{"compound": "Hf2ZrMoN4", "space_group": "P4mm", "system": "at 6 GPa", "method": "PBE", "calculated band gap [eV]": 0.00}
{"compound": "O6 V2 Zn1", "space_group": "C2", "system": "(001) biaxial strain, ε = +1.6%", "method": "PBE", "remark": "doubtful: this method may have relaxed the cell to another structure than the given one", "volume [Å³ per atom]": 14.6}
{"compound": "Al1 O6 Sc1 Y2", "space_group": "R3̄", "method": "MACE-MPA-0 (machine-learned potential)", "elastic constant C44 [GPa]": 58.97, "Poisson's ratio (Hill average)": 0.277, "longitudinal speed of sound in a polycrystal [km/s]": 7.035, "transverse speed of sound in a polycrystal [km/s]": 3.908, "elastic Debye temperature [K]": 570.9}
{"compound": "Ca1 O12 Pb1 Sb4", "space_group": "P3̄1m", "method": "r2SCAN", "remark": "doubtful: it includes the strain energy of another functional's geometry", "formation energy [eV per atom]": -1.88}
{"compound": "Cd1 Fe1 Ni1 O4", "space_group": "Cmcm", "method": "PBE+U", "net magnetic moment [μB per atom]": 0.29}
{"compound": "Cd1 Li1 O4 P1", "space_group": "I4̄", "system": "(110) biaxial strain, ε = +1.6%", "experiment": "unstrained Cd1 Li1 O4 P1 (Pna21): volume 11.54 Å³/atom (diffraction)", "method": "MACE-MPA-0 (machine-learned potential)", "volume [Å³ per atom]": 14.0}
{"compound": "Cd1 Mg2 O6 W1", "space_group": "Imm2", "method": "optB88-vdW", "calculated smallest direct gap [eV]": 1.771}
{"compound": "Cs4 F12 Mg1 Ni3", "space_group": "R3̄m", "method": "r2SCAN", "largest spin moment on one atom [μB]": 1.760}
{"compound": "Al1 Li2 Zn1", "space_group": "Fm3̄m", "method": "PBEsol", "remark": "without LO-TO splitting", "highest zone-center phonon frequency [cm⁻¹]": 397}
{"compound": "Fe1 Mn1 Ni1", "space_group": "P3m1", "method": "r2SCAN", "density of states within about 0.2 eV of the Fermi level [states/eV per atom]": 1.212, "mean Fermi velocity [10⁵ m/s]": 2.898}
{"compound": "Bi2 Li1 Na1 O6", "space_group": "R3", "method": "PBEsol", "remark": "doubtful", "hole mass (harmonic mean over directions) [m_e]": 6.401}
{"compound": "cubic PbHfO₃", "space_group": "Pm3̄m", "system": "Pmmm prior to relaxation", "method": "PBE", "formation energy [eV per atom]": -2.47}